Calculated properties

compound, space group, case, experiment, method, remark, result
1T-hafnium disulphide, -, +1% (0001) biaxial strain, "unstrained HfS2 (1T, P-3m1): highest zone-centre phonon = 337.4 cm⁻¹ (single crystal, 300 K, Raman scattering)", r²SCAN+D3(BJ), without LO-TO splitting, highest zone-center phonon frequency 333 cm⁻¹
tetragonal Ge₃PtSr, I4mm, under 5 GPa, -, MACE-MPA-0 (machine-learned potential), without LO-TO splitting, highest zone-center phonon frequency 217 cm⁻¹
tetragonal barium orthosilicate (Ba₂SiO₄), I4/mmm, -, -, HSE06 hybrid DFT, -, calculated band gap 4.49 eV
delafossite CoO₂Pd, R3̄m, -1.6% (101̄0) biaxial strain, -, GGA-PBEsol, -, lowest optical phonon at the zone centre (negative if imaginary) 163.2 cm⁻¹
Mg7Se6Te, R3m, -, -, MACE-MPA-0 (machine-learned potential), -, volume 28.0 Å³ per atom
rhombohedral ordered In₀.₂Al₀.₈P, R3m, +0.5% (0001) biaxial strain, -, GGA-PBEsol, -, lowest optical phonon at the zone centre (negative if imaginary) 49.21 cm⁻¹
tetragonal AlCTiY₂, P4/mmm, -, -, DFT-LDA, doubtful: the cell and its end members may not have kept one structure, energy of mixing from Y3AlC and Ti3AlC in the Pm-3m structure 93.82 meV/atom
antiperovskite Y3TlC, Pm-3m, -, -, PET-OMAD-S (machine-learned potential), -, longitudinal speed of sound in a polycrystal 4.829 km/s; transverse speed of sound in a polycrystal 3.017 km/s; elastic Debye temperature 348.2 K
orthorhombic BPd, Cmcm, -, -, r2SCAN meta-GGA, -, lowest optical phonon at the zone centre (negative if imaginary) 163.2 cm⁻¹
hexagonal CInTaTi, P6̄m2, -, -, GGA-PBEsol, -, lowest optical phonon at the zone centre (negative if imaginary) 62.79 cm⁻¹; resistivity from phonons at 300 K (in the basal plane) 20.84 μΩ cm; resistivity from phonons at 300 K (along c) 41.49 μΩ cm; electron-phonon coupling constant λ 0.236; electrons' mean free path at 300 K 11.13 nm
orthorhombic GeHfO₈Pb₂, Imm2, -, -, HSE06 hybrid DFT, -, calculated smallest direct gap 1.773 eV
AgSc2AsSe2, I-4m2, +3% uniaxial strain along [100], -, optB86b-vdW, -, volume 27.5 Å³ per atom
W2V3, Fmmm, -, -, HSE06 hybrid DFT, -, lowest optical phonon at the zone centre (negative if imaginary) 85.62 cm⁻¹
tetragonal AgCl₄Cs₂F₂Tl, I4/mmm, -, -, r2SCAN meta-GGA, -, highest zone-centre vibration of the computed cell 375.7 cm⁻¹
tetragonal Si₅Sn, I4̄m2, under uniaxial strain of +3% in the [001] direction, -, evGW@r²SCAN, -, calculated smallest direct gap 1.083 eV
MoSi2-type Ti2Pd, I4/mmm, -, -, vdW-DF-cx, -, lowest optical phonon at the zone centre (negative if imaginary) 156.6 cm⁻¹
tetragonal GaTiZr₄, P4/mmm, -, -, GGA-PBEsol, -, resistivity at 300 K 65.7 μΩ cm
monoclinic BrCaI₃Sr, C2/m, -, -, r²SCAN+D3(BJ), -, hole mass (harmonic mean over directions) 0.917 m_e; highest zone-centre vibration of the computed cell 198.2 cm⁻¹; energy of mixing from SrCaI4 and SrCaBr4 in the P2/m structure 2.525 meV/atom
trigonal F₆LiNaTi, P312, -, -, HSE06 hybrid DFT, -, calculated band gap 7.13 eV
monoclinic titanium(IV) sulfide (TiS₂), C2/m, same cell size and shape as ZrS₂, "unstrained TiS2 (CdI2 type, P-3m1): band gap = 0.3 eV (single crystal)", HSE12, -, calculated band gap 1.25 eV
orthorhombic ordered W₂Al₀.₇₅Ga₀.₂₅, Immm, -, -, r2SCAN meta-GGA, -, formation energy 0.05 eV per atom
RaMgAsH, P3m1, -, -, HSE06 hybrid DFT, without LO-TO splitting, highest zone-center phonon frequency 1018 cm⁻¹
trigonal Al₂IrPt₂, P3̄m1, under 10 GPa, -, GGA-PBEsol, -, density of states within about 0.2 eV of the Fermi level 0.226 states/eV per atom
tetragonal Mg₂Nb₂Zr, I4/mmm, -, -, GGA-PBEsol, -, volume 19.6 Å³ per atom
trigonal Ca₂S₃Y, P3̄m1, under uniaxial strain of +3% in the [0001] direction, -, r2SCAN meta-GGA, -, lattice constant a 3.931 Å; lattice constant c 10.11 Å; density 3.256 g/cm³; mean distance to the nearest neighbour 2.814 Å; shortest distance from S to its first shell of neighbours 2.798 Å; longest distance from S to its first shell of neighbours 2.853 Å
tetragonal BaCuGa, P4/nmm, -, -, vdW-DF-C09, -, density of states within about 0.2 eV of the Fermi level 0.771 states/eV per atom
Sc2InAlN4, Pm, -2% uniaxial strain along [010], -, MACE-MPA-0 (machine-learned potential), -, "energy relative to the unstrained cell 2.480 meV/atom; uniaxial stress, positive in tension -2.980 GPa"
TaNbCo4Al6, I4/mmm, -, -, optB88-vdW, -, density of states within about 0.4 eV of the Fermi level 0.521 states/eV per atom
trigonal C₄GeSi₄Sn, P3m1, -, -, r²SCAN-L, -, calculated band gap 0.00 eV
rhombohedral Ge₂Mg₃O₈Zn, R3̄m, -, -, r2SCAN meta-GGA, doubtful, hole mass (harmonic mean over directions) 1.423 m_e
tetragonal BaPdSiZn₂, I4mm, strained +3% in shear between [110] and [001], -, r2SCAN meta-GGA, -, mean distance to the nearest neighbour 2.680 Å; shortest distance from Zn to its first shell of neighbours 2.543 Å; longest distance from Zn to its first shell of neighbours 2.681 Å
InCu4Sn, F-43m, -, -, r2SCAN meta-GGA, -, volume 15.0 Å³ per atom